Computed values

crystal & symmetry & system & functional & theoretical smallest direct gap [eV] & experimental value \\
\hline
rutile titanium dioxide & P42/mnm & - & HSE06 & 3.322 & smallest direct gap 3.2 eV (rutile) \\
Cd2ZnSeTe2 & Imm2 & +4.5% shear strain between [010] and [001] & r²SCAN & 1.236 & - \\
Cu4NBr & P-43m & - & PBEsol & 0.868 & - \\
GeSb2Se4 & - & sheet, +1% uniaxial strain in its plane, at right angles to a shortest lattice vector & HSEsol & 0.569 & - \\
ordered In0.5Ga0.5Te & - & ultrathin sheet & PBE+D3 & 1.307 & - \\
NaSr3BiO6 & R-3c & [1-100] axis strained uniaxially by +2.4% & WC & 1.845 & - \\
Mg3SSeTe & P3m1 & - & PBEsol & 1.357 & - \\
ordered In0.25Ga0.75Te0.25Se0.75 & P3m1 & (0001)-plane biaxial strain: -0.75% & PBE0 & 1.957 & - \\
Ba2TiSnO6 & P4/mmm & biaxially strained by -2.4% in the (100) plane, cell otherwise fixed & HSE06 & 3.565 & - \\
ZrSi3C4 & P3m1 & on the lattice of TiSi3C4 & GFN1-xTB (tight binding) & 0.822 & - \\
GaAlN2 & P3m1 & +1% biaxial strain in the (0001) plane & PBE+D3(BJ) & 2.507 & - \\
half-Heusler TaFeSb & F-43m & (001)-plane biaxial strain: -1% & LDA & 1.513 & - \\
SrAl2HfO6 & R32 & - & HSE06@PBE & 5.641 & - \\
Ga2AlN3 & Immm & [001] axis strained uniaxially by -0.5% & r²SCAN & 2.122 & Ga2AlN3 (alloy, P63mc): band gap 4.09 eV (film, photoluminescence peak) \\
Mg2Sn3O5 & Imm2 & - & PBEsol & 1.831 & - \\
WSSe & P3m1 & - & rev-vdW-DF2 & 1.174 & WSSe (alloy, P63/mmc): optical gap 1.77 eV (1 layer, micro-photoluminescence peak) \\
PbAl2HfO6 & Imm2 & - & PBE & 3.417 & - \\
ScBi2GaO6 & R3 & [0001] axis strained uniaxially by -1.5% & PBEsol & 3.089 & - \\
SnCdO2 & P4mm & - & HSE06@PBE & 1.475 & - \\
silicon carbide (SiC) & R-3m & [11-20] axis strained uniaxially by -1.6% & HSE06@PBE & 2.620 & unstrained SiC (3C, F-43m): smallest direct gap 6.0 eV (298 K) \\
ordered W0.5Mo0.5O3 & - & ultrathin sheet, strained -0.75% along both in-plane axes & PBEsol+U & 1.341 & - \\
AlBNP & P-6m2 & under 1 GPa & PBE+D3(BJ) & 0.739 & - \\
YCuTe2 & P3m1 & +2.4% biaxial strain in the (10-10) plane & PBE0 & 2.687 & - \\
HfZr2O6 & P-3m1 & under 4 GPa & HSE06@PBE & 5.600 & - \\
In2Ga3YN6 & P3m1 & (0001)-plane biaxial strain: +1.5% & PBE & 0.588 & - \\
ordered Sn0.2Si0.8C & R3m & - & revPBE & 2.692 & - \\
ordered Al0.2Sc0.8N & R-3m & (0001)-plane biaxial strain: +1% & r²SCAN & 1.785 & - \\
LaBiSc2O6 & P4/mmm & in the LaYSc2O6 lattice & LAK & 2.469 & - \\
diopside (calcium magnesium metasilicate) & - & (001)-plane biaxial strain: +2% & PBEsol & 5.117 & - \\
ordered Ba2AsCl0.2Br0.8 & R-3m & - & PBEsol & 1.024 & - \\
NaSi2N3 & Cmc21 & ε = -2.4% along [010], all other strain components zero & GLLB-SC & 7.246 & - \\
TiWO5 & Pmn21 & - & HSE06 & 3.196 & - \\